| Formula | Symmetry | Case | Theory | Remark | Cell volume per atom [Å³/atom] | expt. |
|---|---|---|---|---|---|---|
| AlScCu₂O₄ | P6̄m2, No. 187 | superlattice, 2/2 stacking | rigid-ion Morse (force field) | - | 11.3 | - |
| Sb2TaNbC4 | P3m1 | 2 + 2 superlattice | PBE+D3(BJ) | - | 17.6 | - |
| ordered ZnS₀.₂₅Se₀.₂₅Te₀.₅ | P4mm, No. 99 | - | PBE | - | 22.5 | - |
| ceria (CeO2) | Fm-3m | - | MACE-MPA-0+D3(BJ) (machine-learned potential) | - | 13.3 | volume 13.20 Å³/atom (diffraction) |
| ordered ZnTe₀.₂₅S₀.₂₅Se₀.₅ | P3m1, No. 156 | superlattice, 1/1 stacking | PET-MAD-S 1.6 (machine-learned potential) | - | 23.4 | - |
| Ta₂WNbS₃Te₃Se₂ | P3m1, No. 156 | superlattice, 2/2 stacking | rVV10 | - | 23.3 | - |
| YScAlInN4 | Cm | 1 + 1 superlattice | MACE-MPA-0 (machine-learned potential) | - | 12.4 | - |
| ordered CaTe₀.₅Se₀.₅ | P4/mmm, No. 123 | superlattice, 3/3 stacking | PET-MAD-S 1.6 (machine-learned potential) | - | 29.5 | - |
| ordered Mo₀.₅W₀.₅S₁.₅Se₀.₅ | P3m1, No. 156 | superlattice, 2/2 stacking | GFN1-xTB (tight binding) | - | 17.7 | - |
| AlGaO3 | Cm | 1 + 1 superlattice | PET-OMAD-S (machine-learned potential) | - | 13.8 | - |
| A-type Sc₂O₃ | - | - | MACE-MPA-0 (machine-learned potential) | - | 11.3 | Sc2O3 (Ia-3): volume 11.80 Å³/atom (diffraction) |
| HfPbO₃ | P4mm, No. 99 | - | PBEsol | - | 14.0 | HfPbO3 (Pbam): volume 14.10 Å³/atom (100 K, diffraction) |
| GaInNAs | Pm, No. 6 | superlattice, 1/1 stacking | LDA | - | 18.6 | - |
| ordered Fe₂SbTe₀.₅Se₀.₅ | P6̄m2, No. 187 | superlattice, 2/2 stacking | PBEsol | - | 16.3 | - |
| HfGeSi | F222, No. 22 | - | PBE | - | 17.0 | - |
| anatase-type SnO₂ | - | - | RPBE | - | 14.4 | SnO2 (P42/mnm): volume 11.92 Å³/atom (diffraction) |
| Al₂VScSb₂ | F222, No. 22 | - | PBEsol | - | 18.6 | - |
| Cu₃Ir | R3̄m, No. 166 | - | PET-OMat-S (machine-learned potential) | - | 12.8 | - |
| IrNi | Pmmm, No. 47 | superlattice, 3/3 stacking | PET-OMat-S (machine-learned potential) | - | 12.9 | - |
| MgLi | P6̄m2, No. 187 | superlattice, 1/1 stacking | PBEsol | doubtful | 21.0 | - |
| CsCl-type RbBr | Pm-3m | - | PET-MAD-S 1.6+D3(BJ) (machine-learned potential) | - | 34.2 | RbBr (Fm-3m): volume 40.65 Å³/atom (diffraction) |
| ordered InSb₀.₇₅As₀.₂₅ | Cm, No. 8 | - | PBE | - | 34.7 | - |
| BeFeCoSi | F-43m | - | SevenNet-0 (machine-learned potential) | - | 9.7 | - |
| Ba₂F₂BrCl | P4mm, No. 99 | superlattice, 1/1 stacking | PBEsol | - | 23.5 | - |
| WVSi₂C₄ | P3m1, No. 156 | superlattice, 1/1 stacking | PET-MAD-S 1.6 (machine-learned potential) | - | 11.2 | - |
| ordered Mg₀.₅Cd₀.₅SiAsP | C2, No. 5 | superlattice, 1/1 stacking | MACE-MPA-0 (machine-learned potential) | - | 22.8 | - |
| NbW | P4/mmm | 3 + 3 superlattice | r2SCAN+D3(BJ)-ATM | - | 16.7 | - |
| CdZnAsI | R3m | - | SevenNet-0 (machine-learned potential) | doubtful: it relaxed to a cell whose proportions differ from the given one's by over 8% | 34.6 | - |
| ThPSe | P4/nmm, No. 129 | - | PBEsol | - | 22.4 | - |
| ordered K₂AgAs₀.₅P₀.₅ | Amm2, No. 38 | superlattice, 1/1 stacking | r2SCAN | - | 28.9 | - |
| In4Ga2Sb3As3 | Pmn21 | 2 + 2 superlattice | LDA | - | 28.3 | - |
| Hf3Zr3C2N2 | R-3 | 2 + 2 superlattice | PBEsol | - | 14.3 | - |